Simulation summary

CaYS2 (P4/mmm, #123) / vdW-DF3-opt2 (remark: without LO-TO splitting) / highest Γ-point phonon frequency: 304 cm^-1
stibnite (antimony trisulfide), +1% uniaxial strain along [001] / HSE06+D3 (remark: without LO-TO splitting) / highest Γ-point phonon frequency: 362 cm^-1
ordered PdIn0.5Al0.5 (P4/mmm, #123) / DFT-HSE06 / single-crystal elastic constant C33: 185.4 GPa / single-crystal elastic constant C44: 61.81 GPa / Poisson's ratio (Hill): 0.343 / longitudinal acoustic velocity (polycrystalline average): 4.722 km s⁻¹ / polycrystalline transverse sound velocity: 2.307 km s⁻¹ / θD from elastic constants: 307.1 K
Al5As2P3 (R3m) / DFT-PBEsol / mean atomic volume: 21 Å3/atom
magnesite (magnesium carbonate), at 15 GPa / DFT-r2SCAN / single-crystal elastic constant C33: 234.4 GPa / single-crystal elastic constant C44: 88.13 GPa / Poisson's ratio (Hill): 0.283 / longitudinal acoustic velocity (polycrystalline average): 9.682 km s⁻¹ / polycrystalline transverse sound velocity: 5.324 km s⁻¹ / θD from elastic constants: 871.2 K; vs measured: MgCO3 (R-3c) at ambient pressure: C33 = 156 GPa (ultrasonic), C44 = 54.8 GPa (ultrasonic), Debye temperature = 746.8 K (single crystal, 298 K, from elastic constants, Hill average from single-crystal elastic constants, ultrasonic pulse); MgCO3 (calcite type, R-3c) at ambient pressure: Poisson's ratio = 0.251 (298 K, Hill average from measured single-crystal stiffnesses, ultrasonic pulse), transverse speed of sound = 4.751 km/s (298 K, Hill average from measured single-crystal stiffnesses, ultrasonic pulse); MgCO3 (magnesite, R-3c) at ambient pressure: longitudinal speed of sound = 8.2 km/s
Ta3NbCo4Ge4 (P-43m, #215) / HSE12 (remark: without LO-TO splitting) / highest Γ-point phonon frequency: 329 cm^-1
InSb3N2As2 (P3m1, #156) / PET-MAD-S 1.6 (machine-learned potential) / mean atomic volume: 28 Å3/atom
Hf2VRu (P4/mmm) / DFT-HSE06 (remark: not the ground state; doubtful: it includes the strain energy of another functional's geometry) / formation energy: -0.6 eV/atom
Mn2Fe3 (C2/m, #12) / rev-vdW-DF2 / net magnetic moment μ: 1.5 μ_B/atom
ordered Sn0.2Ge0.4Si0.4 (R3m, #160) / SevenNet-l3i5 (machine-learned potential) / formation energy: 0.1 eV/atom
Ti3In (Fmmm, #69) / WC (remark: doubtful: the average over energy may be far from the value at the Fermi level itself, and can even change the other way) / DOS near EF (about ±0.4 eV): 1.147 states/eV per atom
In2GaAl2Sb5 (R3m, #160), at 2 GPa / DFT-r2SCAN (remark: without LO-TO splitting) / highest Γ-point phonon frequency: 334 cm^-1